Formula & Space group & System & Theory & Remark & Energy of formation [eV per atom] & measured \\
\hline
Ta₂Nb₄C₃ & Cm & - & LDA & doubtful: it includes the strain energy of another functional's geometry & -0.56 & - \\
PbSnSe3 & R3m & - & PET-OMat-S (machine-learned potential) & doubtful: it includes the strain energy of another functional's geometry & -0.36 & - \\
Nb₂S₅ & P2/m & - & PBEsol & - & -0.64 & - \\
Ge5S2Te3 & I4/mmm & - & PBEsol & - & -0.10 & - \\
Pb₂SbBr & P4/mmm & - & PBE & - & -0.28 & - \\
Zn₂NBr & P3m1 & - & r²SCAN+D4 & - & -0.35 & - \\
LiSn2Si4 & Amm2 & - & rev-vdW-DF2 & - & 0.22 & - \\
PbAl2SnO6 & P4/mmm & - & SCAN & - & -2.13 & - \\
Mg₄As₂Te & P4/mmm & - & PBE+D4 & doubtful: it includes the strain energy of another functional's geometry & -0.33 & - \\
Al4InN5 & R-3m & - & PET-OMat-S (machine-learned potential) & - & -0.87 & - \\
Ge₂Sn₃O₁₀ & Cmmm & - & r²SCAN & - & -1.81 & - \\
TaNbCo₄ & F4̄3m & in the ferromagnetic phase & AM05 & doubtful: it includes the strain energy of another functional's geometry & -0.21 & - \\
Y₄Mn₃Ga₁₆ & P4/mmm & - & PBE & - & -0.42 & - \\
Y₃InN₄ & R3̄m & - & PBEsol & doubtful: it includes the strain energy of another functional's geometry & -1.38 & - \\
VCr₂N₃ & P6̄m2 & - & SevenNet-0 (machine-learned potential) & - & -0.68 & - \\
L21 Ni₂MnIn & - & - & PBE & - & -0.09 & formation enthalpy = -97.99 kJ/mol (298 K, direct reaction calorimetry) \\
MoWO₆ & P4/mmm & - & r²SCAN & - & -2.11 & - \\
HfSi (hafnium monosilicide) & Fm3̄m & - & MACE-MPA-0 (machine-learned potential) & - & -0.57 & HfSi (Pnma): formation enthalpy = -142.26 kJ/mol \\
Ta3NbC4 & Cmmm & - & revTPSS & doubtful: it includes the strain energy of another functional's geometry & -0.70 & - \\
Ga₂Se₂Te & R3̄m & - & r²SCAN+rVV10 & doubtful: it includes the strain energy of another functional's geometry & -0.41 & - \\
InBPSb & R3m & - & PET-OMat-S (machine-learned potential) & - & 0.11 & - \\
Cs2SnGeI6 & P4/m & - & PBE+D3 & doubtful: it includes the strain energy of another functional's geometry & -1.37 & - \\
ZnCdC₂O₆ & R3̄ & - & PBE & - & -1.41 & - \\
W₃ZrSi₅ & Cm & - & r²SCAN & - & -0.19 & - \\
RhCu & Pmma & - & r²SCAN & doubtful: it includes the strain energy of another functional's geometry & 0.10 & - \\
CaMgS₂ & R3̄m & - & PET-OMAD-S+D3(BJ) (machine-learned potential) & - & -2.01 & - \\
TaWMo₂Si₈ & I4̄m2 & - & SCAN & doubtful: it includes the strain energy of another functional's geometry & -0.36 & - \\
La₂TiCo₁₆ & R3m & - & PBE & - & -0.09 & - \\
Ba₂NiB₂O₆ & C2/m & - & PBE+U & - & -2.80 & - \\
Ge3ZrPtS7 & I4mm & - & PBE & doubtful: it includes the strain energy of another functional's geometry & -0.26 & - \\
ScInN₂ & C2/m & - & vdW-DF & doubtful: it includes the strain energy of another functional's geometry & -0.93 & - \\
CdZn₃O₄ & C2/m & - & SevenNet-l3i5 (machine-learned potential) & - & -1.19 & - \\